Calculated properties

| compound | space group | case | theory | remark | result | observed |
|---|---|---|---|---|---|---|
| moissanite-6H (SiC) | - | (112̄0) in-plane biaxial strain of +1.2% | HSE06@PBE | - | calculated band-gap energy 2.83 eV | unstrained SiC (6-layer polytype, P63mc): band gap = 3.02 eV (an indirect gap, less the exciton's binding energy, at 4.2 K, by photoluminescence) |
| orthorhombic ordered Mg₀.₂₅Zn₀.₇₅S | #25 | - | DFT-PBE | - | lowest optical phonon frequency at Γ (imaginary shown as negative) 73.52 cm^-1; average high-frequency dielectric constant 5.381; directionally averaged long-wavelength refractive index 2.320 | - |
| hcp Pt | - | - | optB86b-vdW | - | lowest optical phonon frequency at Γ (imaginary shown as negative) -25.15 cm^-1 | - |
| rhombohedral Ga₃In₄As₇ | #160 | R3m ordering, 14% unlike pairs | DFT-r2SCAN | doubtful: it includes the strain energy of another functional's geometry | E_f -0.38 eV atom⁻¹ | - |